Computed values

Within PET-OMat-S (machine-learned potential), YSc₂GaN₄ in I4̄m2 is found to have a volume of 12.1 Å³ per atom. CoB (cobalt monoboride) in Pnma (-2.4% axial strain in the [010] direction) was studied in PET-OMat-S (machine-learned potential), where its volume equals 7.7 Å³ per atom. When unstrained CoB (Pnma) is measured, the volume is 7.86 Å³/atom (diffraction). Within optB88-vdW, SnBiF in P3m1 is found to have a volume of 23.4 Å³ per atom. Within MACE-MPA-0 (machine-learned potential), face-centered cubic titanium is found to have a volume of 17.4 Å³ per atom. Measurements on Ti (P63/mmc) find a volume of 17.64 Å³/atom (diffraction).